According to RPBE, a sheet of ZrSe2 (on the lattice of PtSe2) has an electron affinity of 5.01 eV.
At the PET-OMAD-S (machine-learned potential) level, orthorhombic NaLiCo₂O₄ [Pmm2, no. 25] (-1.6% uniaxial strain along [001]) shows a volume of 9.4 Å³/atom.
According to DFT-PBEsol, orthorhombic SrLaNiO₄ [Cmcm, no. 63] (remark: doubtful: it includes the strain energy of another functional's geometry) has an energy of formation of -2.45 eV/atom.
At the DFT-PBEsol level, rhombohedral InGaAl₂O₆ [R3, no. 146] (-3% uniaxial strain along [11-20]) shows a hole mass (harmonic mean over directions) of 2.086 m_e, an energy relative to the unstrained cell of 8.681 meV/atom and a uniaxial stress, positive in tension of -9.196 GPa.
At the DFT-PBEsol level, trigonal Ti₄WCN₄ [P3m1, no. 156] shows a volume of 9.8 Å³/atom.
At the MACE-MPA-0 (machine-learned potential) level, spinel ZnNi₂O₄ shows a volume of 10.2 Å³/atom.
Experiment gives Ir (Fm-3m) a volume of 14.15 Å³/atom (diffraction). At the DFT-PBE level, face-centered cubic iridium shows a volume of 14.5 Å³/atom.
At the PET-OMat-S (machine-learned potential) level, hexagonal TiMo₃N₄ [P6̄m2, no. 187] shows an energy of formation of -0.77 eV/atom.
At the DFT-PBE level, Ge3Si3N8 [Pm] (+3% uniaxial strain along [100]) shows a uniaxial stress, positive in tension of 7.412 GPa.
As measured, GaN (P63mc) has a shear modulus of 120 GPa (isotropic average), a Young's modulus of 290 GPa, a C11 of 390 GPa (wurtzite), a C12 of 145 GPa (single crystal, 300 K) and a C13 of 106 GPa (single crystal, 300 K). At the DFT (LDA) level, hexagonal gallium(III) nitride shows a shear modulus (Hill average) of 113.3 GPa, a Young's modulus (Hill average) of 286.8 GPa, an elastic constant C11 of 367.2 GPa, an elastic constant C12 of 139.1 GPa and an elastic constant C13 of 101.3 GPa.
According to HSE06@PBE, monoclinic Zn₃Cd₄SeTe₆ [Cm, no. 8] has a calculated smallest direct gap of 1.560 eV.
According to rVV10, PbPtHfO4 [I4mm] has a mean electron mass of 0.37 m_e.